antimony tritelluride (R-3c, #167); PBEsol; formation energy: 0.01 eV per atom [observed: Sb2Te3 (rhombohedral, R-3m): formation enthalpy = -56.5 kJ/mol (298 K)]
UWB4 (Cmmm, #65), +2% biaxial strain parallel to (001); PBEsol (remark: doubtful); net magnetic moment: 0.12 μB per atom
K2NiF4-type La2NiO4, +4.5% strain along [001], no Poisson relaxation; PBEsol (remark: not the ground state); density of states within about 0.2 eV of the Fermi level: 0.349 states/eV per atom; spin polarisation near the Fermi level: -70.10 %; largest spin moment on one atom: 0.275 μB [observed: unstrained La2NiO4 (P42/ncm): ordered moment = 1.7 μB (for Ni, roughly)]
Hf2InN (R-3m, #166), uniaxially strained by +2% along [11-20]; HSE06; density of states within about 0.2 eV of the Fermi level: 0.314 states/eV per atom; mean Fermi velocity: 5.475 10⁵ m/s